First-principles data

Within GGA-PBEsol, L12 ScAl3 is found to have a bulk modulus B of 92 GPa. In the lab, it shows a bulk modulus of 99 GPa (L1_2, 298 K). NbW3CN3 (P3m1, no. 156) was studied in PET-MAD-S 1.6 (machine-learned potential), where its bulk modulus B equals 297 GPa. Na2ZnTe2 (P21/c) was studied in SevenNet-l3i5 (machine-learned potential), where its bulk modulus B equals 20 GPa. Ag2NiSn (Pmm2, no. 25) was studied in SevenNet-l3i5 (machine-learned potential), where its bulk modulus B equals 109 GPa. Lu2ScAlO6 (P-6m2, no. 187) was studied in GGA-PBEsol, where its bulk modulus B equals 179 GPa. CuSnAl (Fmmm, no. 69) was studied in PET-MAD-S 1.6 (machine-learned potential), where its bulk modulus B equals 87 GPa. GeSi11 (C222, no. 21) was studied in PET-OMat-S (machine-learned potential), where its bulk modulus B equals 97 GPa. Within MACE-MPA-0 (machine-learned potential), Ti3Hf2C2N3 (Imm2, no. 44) is found to have a bulk modulus B of 274 GPa. In (Im-3m, no. 229) was studied in PW91, where its bulk modulus B equals 32 GPa. In experiments on In (I4/mmm), the bulk modulus is 41.1 GPa (300 K). Al4SbAs3 (P-43m, no. 215) was studied in r²SCAN, where its bulk modulus B equals 70 GPa. Within GGA-PBE, B3BiAsSb (P3m1, no. 156) is found to have a bulk modulus B of 93 GPa. cubic perovskite RbZnF3 was studied in SevenNet-0 (machine-learned potential), where its bulk modulus B equals 66 GPa. Within PET-OMAD-S (machine-learned potential), TaNbCN (Cm, no. 8) is found to have a bulk modulus B of 286 GPa. IrCoAl2 (Fm-3m, no. 225) was studied in PET-OMat-S (machine-learned potential), where its bulk modulus B equals 200 GPa. Pb3ZrTi2O9 (Pm, no. 6) was studied in MACE-MPA-0 (machine-learned potential), where its bulk modulus B equals 66 GPa. InAlP2 (P3m1, no. 156) was studied in GGA-PBEsol, where its bulk modulus B equals 76 GPa. Within rigid-ion Morse (force field), BaCaTi2O6 (Imm2, no. 44) (remark: doubtful) is found to have a bulk modulus B of 168 GPa. Within GGA-PBE, Sr2SnNbO6 (P4/mmm) is found to have a bulk modulus B of 111 GPa. Within MACE-MPA-0+D3(BJ) (machine-learned potential), Sc2GaAl3N6 (Cm) is found to have a bulk modulus B of 165 GPa. Within GGA-PBEsol, Sb2GaP3 (Imm2, no. 44) is found to have a bulk modulus B of 28 GPa. Ag6ZnSn (Pmm2) was studied in GGA-PBEsol, where its bulk modulus B equals 107 GPa. CdAl2Se4 (Fd-3m) was studied in GGA-PBE, where its bulk modulus B equals 63 GPa. Experiment gives CdAl2Se4 (I-4) a bulk modulus of 52.1 GPa (at room temperature, by high-pressure x-ray diffraction). Cd4S2SeTe (Cm, no. 8) was studied in SevenNet-0 (machine-learned potential), where its bulk modulus B equals 42 GPa. Within PET-OMat-S (machine-learned potential), MgCdCu2O4 (R3m) is found to have a bulk modulus B of 112 GPa.